ZrTiS<sub>4</sub> (P3m1, #156) (-0.75% [11-20] uniaxial strain) was studied in WC, where its calculated smallest direct gap equals 0.368 eV.
A two-dimensional crystal of NbSSe (-1% in-plane biaxial strain) was studied in r2SCAN, where its calculated E<sub>g</sub> equals 0.00 eV.
Within MACE-MPA-0 (machine-learned potential), HgCdSeTe (R3m, #160) is found to have a ΔE<sub>f</sub> of -0.38 eV per atom.
Within PET-OMat-S (machine-learned potential), NbTi<sub>2</sub>Ge<sub>6</sub> (C222, #21) is found to have a ΔE<sub>f</sub> of -0.39 eV per atom.
GaAlAs2 (P3m1) (+3% biaxial strain in the (0001) plane) was studied in PET-OMat-S (machine-learned potential), where its V/N equals 24.8 Å³ per atom.
Sn<sub>3</sub>SrBa<sub>2</sub>O<sub>9</sub> (Cmmm, #65) was studied in rigid-ion Morse (force field), where its G<sub>H</sub> equals 91.73 GPa, its Hill-averaged Young's modulus equals 229.7 GPa, its ν<sub>H</sub> equals 0.252, its longitudinal wave speed c<sub>L</sub> in a polycrystal equals 6.333 km/s, its transverse sound velocity v<sub>t</sub> of the polycrystalline aggregate equals 3.648 km/s and its elastic Debye temperature θ<sub>D</sub> equals 502.2 K.
Within PET-OMat-S (machine-learned potential), PtNa<sub>2</sub>O<sub>6</sub> (R-3, #148) is found to have a lowest q = 0 optical phonon frequency ν<sub>opt</sub> (minus sign if imaginary) of 82.41 cm⁻¹.
ZrS (P4/nmm, #129) (ε<sub>biax</sub> = -2.25% in the (001) plane) was studied in revPBE (remark: doubtful), where its ΔE vs. the undeformed cell equals 14.46 meV/atom.
AlMn<sub>2</sub>O<sub>4</sub> (Imma, #74) was studied in PBE, where its density of states within about 0.4 eV of the Fermi energy equals 0.360 states/eV per atom and its largest local spin magnetic moment μ<sub>spin</sub> equals 3.572 Bohr magnetons.
Within rev-vdW-DF2, AlAgTe<sub>2</sub> (Amm2, #38) (P = 1 GPa) is found to have a calculated E<sub>g</sub> of 0.00 eV. Experimentally, AlAgTe2 (I-42d) at ambient pressure has a band gap of 2.27 eV.
Within SevenNet-l3i5 (machine-learned potential), rock-salt InSb (Fm-3m, #225) (ε<sub>biax</sub> = +1.5% in the (001) plane) is found to have a V/N of 29.6 Å³ per atom. When unstrained InSb (F-43m) is measured, the volume is 34.12 Å³/atom (diffraction).
Within PBE+U, MnMgBa<sub>3</sub>O<sub>6</sub> (R-3c, #167) is found to have a largest local spin magnetic moment μ<sub>spin</sub> of 3.150 Bohr magnetons.
Ge<sub>13</sub>Si<sub>3</sub> (Cm, #8) (under uniaxial strain of -1.5% in the [010] direction, other dimensions fixed) was studied in GFN1-xTB (tight binding), where its ΔE vs. the undeformed cell equals 2.177 meV/atom and its uniaxial stress (+ tensile, − compressive) equals -1.974 GPa.
orthorhombic ZnSiN<sub>2</sub> (ε<sub>biax</sub> = +2% in the (010) plane) was studied in PBE, where its maximum first-shell N–neighbour separation r<sub>max</sub> equals 1.780 angstrom and its strain component in the direction normal to (010) equals -1.246 %.
Within optB88-vdW, ZrHf<sub>3</sub>O<sub>8</sub> (Amm2, #38) (ε<sub>biax</sub> = -0.8% in the (001) plane) is found to have a calculated E<sub>g</sub> of 4.52 eV.
Ga<sub>2</sub>TeS (P4/mmm, #123) (P = 1 GPa) was studied in PBEsol, where its cell parameter a equals 3.898 angstrom, its c-axis length equals 5.502 angstrom, its density equals 5.939 g/cc, its mean nearest-neighbour (NN) spacing equals 2.751 angstrom and its avg. NN distance at the Ga site (6 neighbors) equals 2.755 angstrom.
Within PBE, Ge<sub>3</sub>Si<sub>3</sub>N<sub>8</sub> (C2, #5) is found to have a calculated E<sub>g</sub> of 2.97 eV.
Within PBE, ferroelectric NbLiO<sub>3</sub> (R3c, #161) (Cc input geometry) is found to have a structural energy difference relative to the R-3c form of -29.83 meV/atom.
α-WSi<sub>2</sub> (-1.5% [100] uniaxial strain) was studied in PET-OMAD-S (machine-learned potential), where its lowest q = 0 optical phonon frequency ν<sub>opt</sub> (minus sign if imaginary) equals 262.7 cm⁻¹.
Within PET-OMAD-S (machine-learned potential), Ga<sub>3</sub>AlCu<sub>4</sub>O<sub>8</sub> (P-3m1, #164) (ε<sub>biax</sub> = +1.2% in the (0001) plane) is found to have a ΔE vs. the undeformed cell of 2.748 meV/atom and a direction-averaged in-plane stress σ<sub>ip</sub> (positive for tension) of 3.360 GPa.
NbAlO<sub>4</sub> (P-4m2, #115) was studied in HSE06, where its calculated smallest direct gap equals 3.624 eV.
Within Tersoff (force field), GeSi<sub>7</sub> (R3, #146) (ε<sub>biax</sub> = -1.5% in the (0001) plane) is found to have a ΔE vs. the undeformed cell of 4.242 meV/atom and a direction-averaged in-plane stress σ<sub>ip</sub> (positive for tension) of -2.450 GPa.
GePbCSn (R3m, #160) was studied in SevenNet-0 (machine-learned potential) (remark: doubtful: it includes the strain energy of another functional's geometry), where its ΔE<sub>f</sub> equals 0.84 eV per atom.
Within HSE06@PBE, InTe (P-6m2, #187) (P = 1.5 GPa) is found to have a calculated E<sub>g</sub> of 0.77 eV. Experiment gives InTe (I4/mcm) at ambient pressure a band gap of 0.22 eV (polycrystal, optical absorption).